DFT results

crystal, space group, functional, calculated band-gap energy [eV], experiment
Zr3C2, C2/m, r2SCAN, 0.0, -
double perovskite cesium sodium iron chloride, Fm-3m, r²SCAN+rVV10, 1.7, band gap 2.07 eV
rubidium arsenide, P6_3/mmc, HSE06, 0.3, -
Ba2UO2I2F4, I4/mmm, HSE06, 3.1, -
Ca5AsCl7, R-3m, r2SCAN, 2.9, -
YNb3O6, P-62m, HSE06, 1.9, -
rubidium hydrosulfide, P4/nmm, HSE06, 4.1, -
Ga12P10Se2S, P21, HSE06, 2.4, -
Mg4SbBr5, C2/m, HSE06, 1.0, -
TlIn2Br3, Cmcm, HSE06, 1.8, -
K2Pb2Ge2O7, P-3, HSE06+D3, 4.1, -
lutetium stannate, Fd-3m, DD-r²SCANH with spin-orbit coupling, 5.5, -
Cs3BAs2, P2_1/c, HSE06, 2.3, Cs3BAs2 (monoclinic): band gap 1.8 eV (single crystal)
AgPb2InS4, C2/m, HSE06, 1.3, -
IrAsSe, P2_13, HSE06, 2.1, -
RbAlTe2, I4/mcm, HSE06, 2.6, -